At the PET-MAD-S 1.6+D3(BJ) (machine-learned potential) level, orthorhombic HgInGaTe4 in Aem2 shows a volume of 33 Å³ per atom. According to DFT (PBE), NiAs-type MnSe in P63/mmc (-2% biaxial strain in the (0001) plane) has a volume of 19 Å³ per atom. When unstrained MnSe (P63mc) is measured, the volume is 24.70 Å³/atom (diffraction). At the PBE+D3(BJ) level, trigonal Hf2ZrS6 in P-3m1 shows a volume of 22 Å³ per atom. According to DFT (PBEsol), tetragonal YNi2Si2 in I4/mmm (+1% uniaxial strain along [001]) has a volume of 15 Å³ per atom. In experiments on unstrained YNi2Si2 (I4/mmm), the volume is 14.97 Å³/atom (diffraction). At the r²SCAN+D3(BJ) level, monoclinic ScTaSb2Cl2 in P2/m shows a volume of 24 Å³ per atom. According to DFT (PBE), trigonal CdZrCSe in P3m1 has a volume of 23 Å³ per atom. According to DFT (PBE), tetragonal ordered Ti0.5Zr0.5C in P4/mmm has a volume of 12 Å³ per atom. According to DFT (PBEsol), Pb3C2Ge in P3m1 (at 6 GPa) has a volume of 20 Å³ per atom.